Calculated properties

monoclinic ordered WS0.5Se1.5 [C2/m], under biaxial strain of +2% in the (100) plane / MACE-MPA-0+D3(BJ) (machine-learned potential) / strain energy 11.88 meV atom⁻¹ / half-trace of the in-plane stress tensor (compression negative) 4.652 GPa
hexagonal ordered Ta0.5Nb0.5C [P-6], at a pressure of 10 GPa / r²SCAN / mean density of states in a window of roughly ±0.4 eV centred on E_F 0.448 states/eV per atom
monoclinic PbS2O5 [P21/c], under biaxial strain of +3% in the (001) plane / HSE06@PBE / calculated E_g^dir 5.003 eV
orthorhombic AgAuTe [Cmcm] / GGA-PBE / V/N 26 Å³/atom
TiO2 [P6222] / SCAN / calculated E_g^dir 4.041 eV [experiment: TiO2 (anatase, I41/amd): smallest direct gap = 3.98 eV (experiment quoted from earlier work)]
tetragonal La2ScLuO6 [P4/mmm] / GGA-PBE (remark: without LO-TO splitting) / top zone-centre optical mode 742 cm-1
titanium(II) chloride, sheet / DFT-LDA / calculated energy band gap 0.0 eV
Ba3Zr2SnO9 [P4/mmm], at 4 GPa / GGA-PBE / calculated E_g^dir 2.936 eV
monoclinic SnSSe [P2/m], +1% [001] uniaxial strain / SevenNet-l3i5+D3(BJ) (machine-learned potential) / V/N 25 Å³/atom
HfSnS2Se2, sheet / DFT-LDA / mean density of states in a window of roughly ±0.2 eV centred on E_F 0.197 states/eV per atom
trigonal Pb2SnNb3O9 [P-3m1] / GGA-PBEsol / C33 210.7 GPa / C44 80.86 GPa / ν_H 0.413 / isotropic aggregate V_P 5.495 km/s / polycrystalline transverse sound velocity 2.112 km/s / Debye temperature from elastic wave velocities 302.3 K
orthorhombic Au2SiPSb [Amm2] / SevenNet-0 (machine-learned potential) (remark: without LO-TO splitting) / top zone-centre optical mode 344 cm-1
rhombohedral Fe2CoMn [R3m], under biaxial strain of -1.5% in the (0001) plane / LAK / mean density of states in a window of roughly ±0.2 eV centred on E_F 0.648 states/eV per atom / ⟨v_F⟩ 3.690 10⁵ m/s / spin polarisation in the vicinity of the Fermi level -45.21 % / maximum spin magnetic moment on a single atom 2.903 μB
cubic BaSrRu2O6 [Fm-3m] / SevenNet-0 (machine-learned potential) (remark: without LO-TO splitting) / top zone-centre optical mode 572 cm-1
monoclinic Sn5Si7 [Cm] / PET-OMat-S (machine-learned potential) / Debye temperature from elastic wave velocities 315.1 K
Mg3Cu3P4 [P-43m], on the lattice of Mg3Cu3As4 / PBEsol+D3 / calculated energy band gap 0.0 eV
trigonal ordered ZnSe0.5Te0.5 [P3m1], under biaxial strain of +3% in the (0001) plane / PBEsol+D3 (remark: without LO-TO splitting) / top zone-centre optical mode 223 cm-1
trigonal Mg4SnSiO8 [P3m1], at the lattice parameters of Mg4GeSiO8 / revPBE / electron band mass 0.43 m_e
ordered WSe0.5Te1.5, sheet / GGA-PBE (remark: doubtful) / electron affinity χ 3.7 eV
hcp copper [P63/mmc] / PET-OMat-S (machine-learned potential) / C44 40.96 GPa / ν_H 0.349 / isotropic aggregate V_P 4.810 km/s / polycrystalline transverse sound velocity 2.319 km/s / Debye temperature from elastic wave velocities 340.9 K [experiment: Cu (Fm-3m): Poisson's ratio = 0.343 (annealed), transverse speed of sound = 2260 m/s, or 2.26 km/s (mean value); Cu (phase not stated): longitudinal speed of sound = 4.76 km/s (bulk (plate) velocity, annealed), Debye temperature = 315 K (14 to 773 K, calorimetric, heat capacity Debye fit)]
trigonal Zn4TeSSe2 [P3m1], under biaxial strain of -2% in the (0001) plane / PET-OMAD-S (machine-learned potential) / strain energy 7.235 meV atom⁻¹ / half-trace of the in-plane stress tensor (compression negative) -2.567 GPa
cubic monostrontium ruthenate [Pm-3m], at a pressure of 5 GPa / GGA-PBEsol / cell parameter a 3.876 Å / ρ_calc 6.748 g cm⁻³ / ⟨d_NN⟩ 2.099 Å / minimum first-shell coordination distance d_min of O 1.938 Å / longest O–neighbour distance in the first coordination sphere 1.938 Å / change in cell volume -2.646 % [experiment: SrRuO3 (orthorhombic, Pnma) at ambient pressure: density = 6.484 g/cm³]
tetragonal Cr2Tl [I4/mmm], +1.5% [001] uniaxial strain / SevenNet-0 (machine-learned potential) / V/N 16 Å³/atom
monoclinic Co3Cd4 [C2/m] / GGA-PBE / E_f 0.3 eV/atom